Na4ZnP6O18·6H2O in P-1 by r²SCAN => atomic volume 11.1 Å³ per atom
LaInS2 in R3m by r2SCAN+rVV10 => atomic volume 28.7 Å³ per atom
orthorhombic Sr2SiSe4 in Ama2, orthorhombic by r2SCAN+rVV10 => atomic volume 28.2 Å³ per atom
monoclinic La4BiSb2N2 in C2/m, monoclinic by r2SCAN+rVV10 => atomic volume 28.3 Å³ per atom
triclinic Te2I2Br2 in P1, triclinic by r2SCAN+rVV10 => atomic volume 37.1 Å³ per atom
monoclinic C12H22Br2 in C2/c, monoclinic by r2SCAN+rVV10 => atomic volume 8.5 Å³ per atom
tetragonal FeB in I4_1/amd, tetragonal by r²SCAN => atomic volume 8.2 Å³ per atom; vs experiment: FeB (Pnma): volume = 8.23 Å³/atom (300 K, diffraction)
hexagonal perovskite Ba3YbRu2O9 by r²SCAN => atomic volume 14.4 Å³ per atom; vs experiment: volume = 14.31 Å³/atom (diffraction)
orthorhombic K2UOS3 in Immm, orthorhombic by r2SCAN+rVV10 => atomic volume 25.3 Å³ per atom
orthorhombic NH4W(N2H5)S4 in Pnma, orthorhombic by r2SCAN+rVV10 => atomic volume 12.5 Å³ per atom; vs experiment: volume = 12.89 Å³/atom (298 K, diffraction)
monoclinic Fe2Rh6Pd in C2/m, monoclinic by r²SCAN => atomic volume 13.6 Å³ per atom
Rb2Ag2SeS in Amm2 by r2SCAN+rVV10 => atomic volume 33.3 Å³ per atom
hexagonal BaAg3Au2 in P6/mmm, hexagonal by r²SCAN => atomic volume 22.5 Å³ per atom
rhombohedral Fe2CuAl2 in R-3m, rhombohedral by r²SCAN => atomic volume 12.5 Å³ per atom
CrB-type SrGe in Cmcm by r²SCAN => atomic volume 28.8 Å³ per atom; vs experiment: volume = 28.46 Å³/atom (diffraction)
rhombohedral Ag7NiF12 in R-3, rhombohedral by r2SCAN+U => atomic volume 20.3 Å³ per atom